DFT results

Compound  Symmetry  System  experiment  Method  Remark  Result
SnSiO4  Cmmm  Zr substituting for Sn, under +2% of biaxial strain in the (001) plane ({001} on the underlying tetragonal axes), 1 in 4  -  MACE-MPA-0 (machine-learned potential)  -  substitution energy -4.63 eV
Sc$_{4}$O$_{3}$SeS$_{2}$  C2  -  -  r²SCAN  -  highest Gamma-point phonon wavenumber of the calculated cell 451.0 cm^-1
(10-10)-oriented Mg$_{3}$Zn$_{2}$CdO$_{6}$ surface  P31m  14.9 Å film  -  HSEsol  -  computed bandgap energy 3.13 eV
β-trisilicon tetranitride  P6$_{3}$/m  neutral nitrogen vacancy (VN) (site 1 of 2), 28-atom cell  undoped Si3N4 (amorphous): band gap = 5.0 eV (approximate value)  r²SCAN+D4  -  computed largest E$_{g}$ near the Fermi energy 1.247 eV; computed E$_{gap}$ (HOMO-LUMO) 0.000 eV
barium calcium tungsten oxide  I4/m  potassium incorporated on the barium sublattice (KBa), 1 in 6  -  PBEsol  -  substitution energy 4.43 eV
(110)-oriented YAlSi surface  Cmcm  14.8 Å film  -  PBE  doubtful: it includes the strain energy of another functional's geometry  surface formation energy 1.39 J/m^2
(100)-oriented In$_{5}$N$_{4}$As surface  Imm2  3.7 Å film  -  AM05  -  EA 3.71 eV
GdTl$_{3}$  Pm-3m  -  a = 4.69 Å (diffraction)  PBE  -  a 4.806 Å; crystal density 11.52 g/cm^3; average nearest-neighbor distance 3.399 Å; shortest interatomic distance 3.399 Å
Zr2PdZn  P4/mmm  (110) surface, 9.5 Å film  -  PBEsol  -  DOS within ~0.2 eV of E$_{F}$ 1.234 states/eV per atom
PdNi  Pmmn  (001) surface, 10.8 Å film  -  PBE  -  E$_{vac}$ − E$_{F}$ 4.64 eV
GaAlP$_{2}$  P3m1  -  -  PBE  -  formation enthalpy -0.52 eV/atom
(110)-oriented anatase-type zirconium oxide surface  I4$_{1}$/amd  7.1 Å film  bulk ZrO2 (phase not stated): band gap = 5.8 eV (indirect)  PBEsol  -  computed bandgap energy 3.27 eV
Pb$_{2}$Sn$_{2}$S$_{3}$Se  P1  neutral sulfur-on-selenium antisite (SSe), 32-atom cell  -  PBEsol  -  average outward displacement of the defect's nearest neighbors -0.058 Å; max. displacement of host atoms 0.070 Å
InBPAs  P3m1  sulfur incorporated on the arsenic sublattice (SAs), 1 in 9  -  PBEsol  -  DOS within ~0.4 eV of E$_{F}$ 0.127 states/eV per atom
CuAuSn  I4/mmm  -  -  PBEsol  -  a 4.083 Å; c-axis lattice parameter 12.82 Å; crystal density 11.79 g/cm^3; average nearest-neighbor distance 2.676 Å; shortest interatomic distance 2.647 Å
beta-gallium sesquiselenide  Cc  neutral selenium vacancy (VSe) (site 3 of 3), 30-atom cell  undoped Ga2Se3 (β, Cc): band gap = 1.98 eV (300 K, indirect, optical absorption)  B3LYP  -  computed largest E$_{g}$ near the Fermi energy 2.411 eV; computed E$_{gap}$ (HOMO-LUMO) 2.411 eV
Cs2Rb2IrCuC4  P3m1  -  -  PBEsol  -  average electron effective mass 0.39 m0
tin(II) oxide  Pmn2$_{1}$  -  -  PBE+D3(BJ)  doubtful  c-axis lattice parameter 3.835 Å
(010)-oriented orthorhombic barium dihydride surface  -  6.2 Å film  -  PBE0  -  IP 4.51 eV
(010)-oriented SiCO$_{4}$ surface  Cc  11.7 Å film  -  PBE0@PBE  -  EA 4.12 eV
(001)-oriented B20-type manganese monogermanide surface  -  4.6 Å film  -  LDA  -  DOS within ~0.2 eV of E$_{F}$ 0.717 states/eV per atom; spin polarisation in the vicinity of the Fermi level -16.38 %; largest local spin magnetic moment μ$_{spin}$ 2.453 Bohr magnetons
rock-salt ScP  Fm-3m  (110) surface, 7.4 Å film  -  PBEsol  -  E$_{vac}$ − E$_{F}$ 4.20 eV
zinc blende titanium(IV) carbide  -  -  TiC (Fm-3m): formation enthalpy = -183.4 kJ/mol (298 K)  LAK  doubtful: it includes the strain energy of another functional's geometry  formation enthalpy -0.31 eV/atom
(010)-oriented bismuth antimonate surface  Cmmm  11.2 Å film  -  PBE  -  IP 5.99 eV